| Compound | Space group | Case | Functional | Remark | Highest phonon wavenumber at q = 0 (without LO–TO splitting) [1/cm] | observed |
|---|---|---|---|---|---|---|
| Lu$_2$InSn$_3$O$_6$ | C2/m | (010) plane strained biaxially by -2% | SevenNet-l3i5 (machine-learned potential) | without LO-TO splitting | 498 | - |
| ScAl3N4 | P3m1 | +1% biaxial strain in the (0001) plane | r²SCAN | without LO-TO splitting | 817 | - |
| Ca2Cu2AsSb | P-6m2 | - | HSE | without LO-TO splitting | 237 | - |
| Au$_2$ZnSiS$_4$ | Pmn2$_1$ | -3.6% biaxial strain in (001), no Poisson relaxation | GGA-PBEsol | without LO-TO splitting | 548 | - |
| InNbO4 | P2/c | +1.5% shear strain between [100] and [010] | PET-MAD-S 1.6 (machine-learned potential) | without LO-TO splitting | 780 | unstrained InNbO4 (P2/c): highest zone-centre phonon = 817 cm⁻¹ (powder, Raman spectroscopy) |
| YRh2NiB | P4/mmm | +1% uniaxial strain along [100] | HSE | without LO-TO splitting | 509 | - |
| TaNiCo | P63/mmc | on the lattice of TaIrCo | GGA-PBEsol | without LO-TO splitting | 217 | - |
| wurtzite boron nitride | - | - | GGA-PBEsol | without LO-TO splitting | 1117 | BN (hexagonal layered (h-BN), P63/mmc): highest zone-centre phonon = 1365 cm⁻¹ (powder, Raman spectroscopy) |